Computed values

SO3 (space group P21/c) by rev-vdW-DF2 → volume per atom 13.1 A^3/atom; vs measured: volume = 13.78 Å³/atom (diffraction)
Ag2TlNbO4 (space group I-42m) by SevenNet-l3i5 (machine-learned potential) → volume per atom 17.6 A^3/atom